First-principles data

Q: What does r2SCAN+U give for CuFe$_2$Mo$_3$O$_{12}$ (P$\bar{1}$, no. 2) (remark: the magnetic order is undecided)?
A: The largest local moment is 3.99 μB, the J$_s$ is 0.04 T and the E(lowest non-FM order) − E(FM) is -3 meV per magnetic atom.

Task: estimate the r2SCAN+rVV10 result for La$_2$TaRu$_3$ (R$\bar{3}$m, no. 166).
Answer: bulk modulus B$_0$ 134 GPa

Task: estimate the DFT (r2SCAN) result for MgPt(BO$_3$)$_2$ (R$\bar{3}$, no. 148).
Answer: G 92 GPa and E-modulus 232 GPa

Task: estimate the r2SCAN+D4 result for ScSb$_4$Te$_2$ (R$\bar{3}$m, no. 166).
Answer: net magnetic moment μ 0.0 μB per atom

Q: What does DFT (r2SCAN) give for Zr$_{20}$Sb$_{12}$N$_3$Te (P$\bar{3}$1m, no. 162)?
A: The ΔE$_f$ is -1.0 eV/atom.

Q: What does DFT (r2SCAN) give for a neutral Mg vacancy in Ag4Mg8ZnAl3Te16 (P-4m2)?
A: The M$_{tot}$(with vacancy) − M$_{tot}$(pristine) is 0.00 μB.

Q: What does DFT (r2SCAN) give for Ca$_8$Gd$_{15}$AuO$_{32}$ (C2/m, no. 12)?
A: The E$_{compound}$ − E$_{competing}$ phases is 100 meV per atom.

Q: What does r2SCAN+rVV10 give for Na$_3$Zn$_4$InF$_{12}$ (Pmc2$_1$, no. 26)?
A: The density is 4.65 g/cm³, the E$_{compound}$ − E$_{competing}$ phases is 31 meV per atom and the cohesive energy is 3.82 eV/atom.

Task: estimate the DFT (r2SCAN) result for L12 Fe$_3$Ge.
Answer: largest local moment 2.73 μB, J$_s$ 1.85 T, modulus of the electron spin polarization P(E$_F$) 19 % and E(lowest non-FM order) − E(FM) 157 meV per magnetic atom
In the lab, Fe3Ge (Pm-3m) shows an ordered moment of 2.2 μB (for Fe, magnetization and Mossbauer spectroscopy) and a saturation moment per atom of 1.65 μB (cubic L1_2 (ε1), 0 K).

Task: estimate the DFT (r2SCAN) result for BaLaCuS3 (Pnma).
Answer: net magnetic moment μ 0.0 μB per atom

Task: estimate the the study of adsorption in HSE06 (starting from r2SCAN's structures) result for the (101) face of Li$_2$BaSrGa$_2$N$_4$ (P2$_1$, no. 4) (slab: large) (remark: at this coverage).
Answer: ΔE_H* (HSE06) -0.90 eV

Q: What does r2SCAN+U give for O$_{i}$ in CaCo$_3$As$_8$O$_{16}$ (P$\bar{4}$b2, no. 117)?
A: The interstitial oxygen binding energy is 1.09 eV, the V(host + one O atom) − V(host) is 2.4 Å^3, the ΔM$_{tot}$ of the cell on adding one O atom is 0.00 μB and the magnitude of ΔV on incorporation of one O atom is 2.4 Å^3.

Task: estimate the r2SCAN+rVV10 result for Cs$_4$TeO$_5$ (I4, no. 79).
Answer: ΔE$_f$ -1.6 eV/atom

Task: estimate the band alignment in G0W0 (on r2SCAN's bands) result for the (0001) face of Sb$_2$(PO$_4$)$_2$(P$_2$O$_7$) (P$\bar{3}$, no. 147).
Answer: quasiparticle ionisation energy (IE) from G_0W_0 12.07 eV and EA (G0W0, most stable surface) 7.14 eV

Task: estimate the r2SCANh result for Sr$_{32}$Ge$_7$RuN$_{32}$ (C2, no. 5).
Answer: calculated band gap 0.6 eV

Q: What does DFT (r2SCAN) give for the (102) face of Sr$_5$Ge$_3$ (P4/ncc, no. 130)?
A: The vacuum work function is 2.7 eV.

Q: What does r2SCAN+rVV10 give for Cs$_2$TlInBr$_6$ (P2$_1$/c, no. 14)?
A: The ΔE$_f$ is -1.5 eV/atom.

Q: What does DFT (r2SCAN) give for NaNbN$_2$ (C2/c, no. 15)?
A: The calculated band gap is 1.6 eV.

Task: estimate the hybrid DFT (HSE06) result for KBeAlTe3 (C2/c).
Answer: calculated smallest valence-to-conduction band separation at the same k-point 2.89 eV and calculated SOC-corrected band gap 2.60 eV

Q: What does DFT (r2SCAN) give for the (111) face of LaCuGeN (P4/nmm, no. 129) (remark: on (111), with the saddle 0.12 eV below the gas)?
A: The activation barrier E$_a$ for dissociative adsorption of NH$_3$(g) calculated with the r2SCAN functional is 0.00 eV.

Q: What does DFT (r2SCAN) give for the (211) face of Ni$_4$CuGa$_3$ (Im$\bar{3}$m, no. 229) (spin-paired calculation)?
A: The vacuum work function is 4.8 eV.

Task: estimate the hybrid DFT (HSE06) result for strontium monoxide (P2$_1$/c, no. 14).
Answer: calculated smallest valence-to-conduction band separation at the same k-point 4.00 eV
In the lab, SrO (NaCl type, Fm-3m) shows a smallest direct gap of 5.79 eV (single crystal, 2 K, direct gap at X point).

Q: What does r2SCAN+rVV10 give for Ba$_2$La$_2$As$_3$ (R$\bar{3}$m, no. 166)?
A: The average volume per atom is 37 Å^3/atom.

Task: estimate the learned potential, on a structure that it relaxed and DFT didn't result for the (110) surface of ScMgPt2 (Fm-3m) (slab: large).
Answer: machine-learning force field (MLFF) adsorption energy ΔE$_{ads}$ of C at a geometry relaxed only with the MLFF 2.40 eV, machine-learning force field (MLFF) adsorption energy ΔE$_{ads}$ of O at a geometry relaxed only with the MLFF -0.93 eV and ML-potential ΔE$_{ads}$(CO) on the ML-relaxed, not DFT-relaxed, structure -0.93 eV

Task: estimate the DFT (r2SCAN) result for ZrNi$_5$ (P6/mmm, no. 191).
Answer: density 8.52 g/cm³, E$_{compound}$ − E$_{competing}$ phases 30 meV per atom, cohesive energy 5.10 eV/atom and DOS at E$_F$ 0.80 per eV per atom

Task: estimate the DFT (r2SCAN) result for (NH4)3KSn4F12 (R3).
Answer: density 3.13 g/cm³, E$_{compound}$ − E$_{competing}$ phases 22 meV per atom and cohesive energy 3.70 eV/atom

Q: What does DFT (r2SCAN) give for the (0001) face of TlScO$_3$ (R$\bar{3}$, no. 148)?
A: The ionization energy is 6.3 eV.

Q: What does DFT (r2SCAN) give for Sc$_2$Ta$_3$Ge$_4$ (Pnma, no. 62)?
A: The bulk modulus B$_0$ is 154 GPa.

Q: What does DFT (r2SCAN) give for the (110) surface of CoAlSi (F-43m) (no spin)?
A: The surface energy γ is 1.8 J/m2.

Q: What does hybrid DFT (HSE06) give for Mg$_3$WN$_4$ (Pmn2$_1$, no. 31)?
A: The ΔE$_f$ is -0.9 eV/atom.

Q: What does hybrid DFT (HSE06) give for Al$_7$As$_5$S$_3$ (Pmc2$_1$, no. 26)?
A: The calculated band gap is 2.9 eV.

Task: estimate the DFT (r2SCAN) result for Hg$_2$CdZnS$_4$ (Cm, no. 8).
Answer: net magnetic moment μ 0.0 μB per atom